First-principles data

Calculations on SnSi2O6 in C2 with DFT-PBEsol yield a density of 3.555 g/cm³, a mean distance to the nearest neighbour of 1.659 Å, a lattice constant a of 9.185 Å, a lattice constant b of 4.854 Å, a lattice constant c of 5.676 Å and a β of the conventional cell of 90.75 °. Calculations on A15 V3Pb with DFT-r2SCAN yield a density of 9.588 g/cm³, a mean distance to the nearest neighbour of 2.572 Å, a lattice constant a of 4.996 Å and a mean distance from the Pb site to its 12 nearest neighbours of 2.793 Å. As measured, it has a = 4.937 Å (A15). Calculations on AsInP2 in Cm with DFT-PBEsol yield a density of 4.973 g/cm³, a mean distance to the nearest neighbour of 2.452 Å, a lattice constant a of 14.34 Å, a lattice constant b of 3.845 Å, a lattice constant c of 9.168 Å and a β of the conventional cell of 93.89 °. With DFT-PBE, we obtain for AlBN2 in R3m a density of 3.276 g/cm³, a mean distance to the nearest neighbour of 1.650 Å, a lattice constant a of 2.866 Å, a lattice constant c of 14.06 Å and a mean distance from the Al site to its 4 nearest neighbours of 1.832 Å. Calculations on NbSnS4 in P2/m with PBE+D3(BJ) yield a density of 4.454 g/cm³, a mean distance to the nearest neighbour of 2.494 Å, a lattice constant a of 5.602 Å, a lattice constant b of 3.510 Å, a lattice constant c of 6.444 Å and a β of the conventional cell of 90.63 °. With DFT-PBE, we obtain for ZrRh in Pm-3m a density of 9.013 g/cm³, a mean distance to the nearest neighbour of 2.853 Å, a lattice constant a of 3.295 Å and a mean distance from the Zr site to its 8 nearest neighbours of 2.853 Å. Experimentally, it has a = 3.295 Å (diffraction). With DFT-PBE, we obtain for scandium niobate in P-4m2 a density of 5.149 g/cm³, a mean distance to the nearest neighbour of 2.015 Å, a lattice constant a of 3.516 Å, a lattice constant c of 5.266 Å and a mean distance from the Sc site to its 4 nearest neighbours of 2.056 Å. Calculations on WMo2TaSe8 in P-6m2 with PBE+D3(BJ) yield a density of 8.171 g/cm³, a mean distance to the nearest neighbour of 2.545 Å, a lattice constant a of 3.315 Å, a lattice constant c of 25.37 Å and a mean distance from the Ta site to its 6 nearest neighbours of 2.574 Å. Calculations on In2PSb in P-4m2 with DFT (LDA) yield a density of 5.473 g/cm³, a mean distance to the nearest neighbour of 2.640 Å, a lattice constant a of 4.351 Å, a lattice constant c of 12.26 Å and a mean distance from the P site to its 4 nearest neighbours of 2.571 Å. Calculations on CoPtCu2 in Pmmm with DFT-PBEsol yield a density of 12.94 g/cm³, a mean distance to the nearest neighbour of 2.512 Å, a lattice constant a of 2.642 Å, a lattice constant b of 3.563 Å, a lattice constant c of 5.195 Å and a mean distance from the Cu site to its 12 nearest neighbours of 2.587 Å. With rVV10, we obtain for Sn2SeCTe5 in P3m1 a density of 6.059 g/cm³, a mean distance to the nearest neighbour of 2.891 Å, a lattice constant a of 4.182 Å, a lattice constant c of 17.49 Å and a mean distance from the Sn site to its first shell of neighbours of 3.172 Å. Calculations on NbTi2Si6 in C222 with DFT-PBE yield a density of 4.575 g/cm³, a mean distance to the nearest neighbour of 2.576 Å, a lattice constant a of 4.768 Å, a lattice constant b of 8.231 Å, a lattice constant c of 6.606 Å and a mean distance from the Ti site to its 10 nearest neighbours of 2.688 Å.